Computed values

Compound	Space group	System	Theory	Result	observed
B1 BaSe	-	-	rSCAN	computed E_gap 2.35 eV	band gap 3.6 eV
IrCoNi2Si4	Pm	-3% biaxial strain in the (001) plane	DFT (PBEsol)	a 5.041 Å; cell length b 3.166 Å; lattice parameter c 6.031 Å; ρ 8.297 g cm⁻³; mean nearest-neighbour (NN) spacing 2.274 Å; distance from silicon to the closest atom in its first coordination shell 2.231 Å	-
GeN4Sn2	P2_1/m	+5.4% [100]/[010] shear strain	r2SCAN+D3(BJ)	strain energy per atom 4.817 meV per atom; shear stress component 1.894 GPa	-
CaGeO2SnSr5	Amm2	-	DFT (PBEsol)	heat of formation -1.55 eV/atom	-